Computed values

Within PBEsol, the (001) surface of Y2FeC2 (C2/m) (11.3 Å film) is found to have a net magnetization of 0.2 Bohr magnetons per atom. The (110) surface of CoVO4 (Cmcm) (13.5 Å film) was studied in HSE06, where its net magnetization equals 0.1 Bohr magnetons per atom. Within rVV10, a nanosheet of CrGe₂F₆ (P1̄) (2-layer-thick film) is found to have a net magnetization of 0.4 Bohr magnetons per atom. Within PBEsol, rutile VO2 (P42/mnm) is found to have a net magnetization of 0.3 Bohr magnetons per atom. Mn₂Rh₃Sb (P3̄m1) was studied in PBEsol, where its net magnetization equals 1.6 Bohr magnetons per atom. The (110) face of Mn₂PtPd (Pmmm) (t_film = 8.9 Å) was studied in PBEsol (remark: not the ground state), where its net magnetization equals 2.2 Bohr magnetons per atom. Within r2SCAN, the (100) face of VWMoGe₆ (Fmm2) (t_film = 9.3 Å) is found to have a net magnetization of 0.3 Bohr magnetons per atom. The (100) surface of BaMn2Bi2 (I4/mmm) (9.1 Å film) was studied in HSE12 (remark: not the ground state), where its net magnetization equals 1.9 Bohr magnetons per atom. Within optPBE-vdW, NpIrSn (P6̄2m) is found to have a net magnetization of 1.1 Bohr magnetons per atom. The (110) face of Ti₂V₂GaS₈ (Imm2) (t_film = 4.8 Å) was studied in r2SCAN, where its net magnetization equals 0.4 Bohr magnetons per atom. Within LDA+U, BaSrLa₂CoTe₂O₁₂ (R3) is found to have a net magnetization of 0.2 Bohr magnetons per atom. Within HSE06, the (101) surface of Co5Ga4Al (P4/mmm) (8.3 Å film) is found to have a net magnetization of 0.6 Bohr magnetons per atom. The (100) surface of KNaGdTaO5 (P4/nmm) (5.6 Å film) was studied in HSE06, where its net magnetization equals 0.8 Bohr magnetons per atom. Within rev-vdW-DF2, tolbachite (copper(II) chloride) is found to have a net magnetization of 0.3 Bohr magnetons per atom. Within HSE06, the (001) face of rocksalt gadolinium bismuthide (t_film = 15.7 Å) is found to have a net magnetization of 3.5 Bohr magnetons per atom. Within vdW-DF, LuScV₃O₈ (Cm) is found to have a net magnetization of 0.4 Bohr magnetons per atom. The (110) face of Mn₂Ag₂AsS₆ (C2/m) (t_film = 5.1 Å) was studied in HSE12 (remark: not the ground state), where its net magnetization equals 0.8 Bohr magnetons per atom. A nanosheet of CuSO₄ (copper sulfate) (P2₁/m) (3-layer-thick film) was studied in PBEsol+D3 (remark: not the ground state), where its net magnetization equals 0.0 Bohr magnetons per atom. V₂MnSi₆ (C222) was studied in OFR2, where its net magnetization equals 0.1 Bohr magnetons per atom. Within r2SCAN, Fe₁₂CoNi₃ (Pm3̄m) is found to have a net magnetization of 2.4 Bohr magnetons per atom. Within WC, FePt₂ (I4/mmm) is found to have a net magnetization of 1.2 Bohr magnetons per atom. Within LDA, the (110) surface of TiVCoAl (F-43m) (8.4 Å film) is found to have a net magnetization of 0.7 Bohr magnetons per atom. A slab model of the (101̄0) surface of Sc₂Co₃Al (about 9 Å thick, orientation given in the ordered crystal's axes, with iron in place of the outermost cobalt) was studied in LDA, where its net magnetization equals 0.3 Bohr magnetons per atom. Within r2SCAN, FeB (iron monoboride) (Cmcm) is found to have a net magnetization of 0.9 Bohr magnetons per atom. Measurements on FeB (FeB type, Pnma) find a saturation moment per atom of 0.56 μB (bulk magnetic measurements). Within PBEsol, Co₁₂Ni₃Pd (P6̄m2) is found to have a net magnetization of 1.3 Bohr magnetons per atom. Within HSE06, zircon-type holmium arsenate is found to have a net magnetization of 0.7 Bohr magnetons per atom. The (100) surface of CaVAs2O8 (C2/m) (8.0 Å film) was studied in HSEsol, where its net magnetization equals 0.1 Bohr magnetons per atom. The (11-20) surface of Ir2InO6 (P-31m) (5.1 Å film) was studied in r2SCAN (remark: doubtful), where its net magnetization equals 0.3 Bohr magnetons per atom. Within PBEsol, Mn₃ReAu₄Ga₈ (Fmm2) is found to have a net magnetization of 0.5 Bohr magnetons per atom. W₂Co₃Pt₄ (C2/m) was studied in vdW-DF2, where its net magnetization equals 0.3 Bohr magnetons per atom. Within HSE06, a (10-10) film of CoPt2O6 (about 13 Å thick (on the ordered crystal's own axes), with S for the outermost O) is found to have a net magnetization of 0.4 Bohr magnetons per atom. Within r²SCAN+rVV10, CuFeSb (P4/nmm) is found to have a net magnetization of 0.9 Bohr magnetons per atom. As measured, it has a saturation moment per atom of 0.5667 μB (polycrystal, 2 K, SQUID magnetometry).